hexagonal BP [P63/mmc, hexagonal] by DFT-LDA → cell volume per atom 15.5 Å³/atom [lab value: BP (F-43m): volume = 11.77 Å³/atom (diffraction)]